zabuyelite (CLi2O3) (C2/c) was studied in DFT (r2SCAN), where its volume equals 9.6 Å³ per atom. In the lab, it shows a volume of 9.73 Å³/atom (diffraction).
Within DFT-PBEsol, ZrZnAl2 (P4/mmm) (on the lattice of ZrAuAl2) is found to have a computed E_g of 0.00 eV.
Within DFT (r2SCAN), Ag2GeHgSe4 (I-4) (remark: doubtful: the gap is so narrow that the bands may be inverted) is found to have a m_e* of 0.04 m₀.
CaO6PbS (P312) was studied in DFT (r2SCAN), where its lattice parameter a equals 5.135 angstrom, its unit cell dimension c equals 4.879 angstrom, its density ρ equals 5.593 g cm⁻³ and its average nearest-neighbor distance ⟨d_NN⟩ equals 1.819 angstrom.
Within optPBE-vdW, Hf2N3Zr2 (I4/mmm) (remark: doubtful: it includes the strain energy of another functional's geometry) is found to have a heat of formation of -1.63 eV atom⁻¹.
AgCu3Ir (Cm) ((001) plane strained biaxially by +3.6%) was studied in DFT (r2SCAN) (remark: without LO-TO splitting), where its top zone-centre optical mode equals 244 cm^-1.
Within DFT-PBEsol, Cu4NiPd (P4/mmm) (remark: without LO-TO splitting) is found to have a top zone-centre optical mode of 274 cm^-1.
Within PET-MAD-S 1.6 (machine-learned potential), Ca8AgPd3 (P422) (remark: without LO-TO splitting) is found to have a top zone-centre optical mode of 206 cm^-1.